Computed values

We ran mBEEF on Ti4GaSn [#187] and found that its calculated band gap is 0.00 eV.
We ran GGA-PBEsol on Sr3Sc2O6 [I4/mmm] and found that its calculated band gap is 2.59 eV.
We ran r²SCAN on LuScN2 [R3m] and found that its calculated smallest direct gap is 0.919 eV.
We ran HSE06+D3 on Mg2Ga2S5 [#164] (remark: without LO-TO splitting) and found that its highest zone-center phonon is 478 cm⁻¹.
When unstrained Cu3Sn (Cmcm) is measured, the band gap is 0 eV (metallic, no gap). We ran HSE on Cu3Sn [P63/mmc] (+3% biaxial strain in the (11-20) plane, other dimensions held) and found that its calculated band gap is 0.00 eV.
We ran PET-OMat-S (machine-learned potential) on CdZn4Se3Te2 [Imm2] (remark: without LO-TO splitting) and found that its highest zone-center phonon is 211 cm⁻¹.
When Ga5NP4 [I-4] is calculated with GGA-PBEsol, the formation energy is -0.38 eV per atom.
We ran HSE on NaLi2AsBr6 [#148] and found that its calculated band gap is 3.93 eV.
When SrAg2SiS4 [#23] is calculated with r²SCAN, the hole mass (harmonic mean over directions) is 0.426 m_e, the shear modulus (Hill average) is 19.63 GPa, the Young's modulus (Hill average) is 52.23 GPa, the Poisson's ratio (Hill average) is 0.330 and the longitudinal speed of sound in a polycrystal is 4.226 km/s.
When ScPtAg [#107] is calculated with GGA-PBEsol, the lowest optical phonon at the zone centre (negative if imaginary) is 112.3 cm⁻¹.
We ran HSE on NbPt4 [#87] and found that its lowest optical phonon at the zone centre (negative if imaginary) is 95.05 cm⁻¹.
We ran GGA-PBEsol on BaNiSn3 [#107] (biaxially strained by +1% in the (001) plane) and found that its volume is 25.1 Å³ per atom.